PBEsol run on CNTa4 (P31m, #157), -0.5% isotropic strain within the (0001) plane finished: strain perpendicular to the (0001) plane = 0.386 %
LDA run on HgS (P63mc) finished: volume per atom = 24.8 A^3/atom; vs lab value: HgS (F-43m): volume 25.05 Å³/atom (diffraction)
r2SCAN run on Bi5Ga6Sb (Pmm2, #25), +1.6% uniaxial strain parallel to [100] finished: theoretical energy gap = 0.00 eV
PET-OMat-S+D3(BJ) (machine-learned potential) run on γ-N4Si3, under biaxial strain of +2.4% in the (001) plane, other dimensions fixed finished: E_strain = 20.87 meV atom⁻¹, average in-plane normal stress (+ tensile, − compressive) = 15.68 GPa
PBE run on LaO7ScSi2 (C2, #5), pressure: 4 GPa finished: theoretical direct band gap = 4.989 eV
PBE run on GeN4Si2 (Pm, #6) finished: formation enthalpy = -0.72 eV per atom
LDA run on ordered W0.5Mo0.5S1.5Te0.5 (P3m1, #156), under biaxial strain of -4.5% in the (0001) plane, other dimensions fixed finished: E_strain = 74.25 meV atom⁻¹, average in-plane normal stress (+ tensile, − compressive) = -15.42 GPa
HSE06@PBE run on CdO3SZn3 (Pm, #6), -0.75% isotropic strain within the (001) plane finished: theoretical energy gap = 1.46 eV
LDA run on titanium oxide TiO2 (P42/nmc, #137), in the unit cell of HfO2 (remark: without LO-TO splitting) finished: highest Γ-point phonon frequency = 589 cm^-1; vs lab value: unstrained TiO2 (rutile, P42/mnm): highest zone-centre phonon 24.78 THz (B2g mode, Raman scattering)
SevenNet-0 (machine-learned potential) run on barium iron oxide BaFeO3 (P63/mmc, #194), shear strain of +6.75% between the [1-100] and [11-20] directions finished: E_strain = 6.856 meV atom⁻¹, shearing stress = 2.225 GPa
PET-MAD-S 1.6 (machine-learned potential) run on alpha-AlLiO2 (R-3m, #166), -0.5% isotropic strain within the (11-20) plane finished: volume per atom = 7.9 A^3/atom; vs lab value: unstrained AlLiO2 (P41212): volume 10.43 Å³/atom (345 K, diffraction)
PBEsol run on ScTiCu2 intermetallic (P4/mmm, #123), -2.4% isotropic strain within the (001) plane finished: volume per atom = 15.0 A^3/atom